Q: What does PBE give for Hf2Ga (space group #140)?
A: The cell parameter a is 6.733 Å and the lattice constant c is 5.295 Å.
Experimentally, Hf2Ga (I4/mcm) has a = 6.69, c = 5.294 Å (diffraction).